First-principles data

Formula; Symmetry; Functional; Electric field gradient (EFG) Vzz at silicon nuclei [×10²¹ V/m²]; η of the EFG at Si; Electric field gradient (EFG) Vzz at oxygen nuclei [×10²¹ V/m²]; η of the EFG at O; O NQCC (absolute value) [MHz]; Highest zero-field quadrupole resonance frequency of the O nuclei [MHz]; measured
SiO2; No. 180; DFT (r2SCAN); 0.77; 0.63; 9.53; 0.06; 5.90; 1.77; SiO2 (P41212): field gradient asymmetry = 0.125 (for O), quadrupole coupling = 5.3 MHz (for O, for ¹⁷O)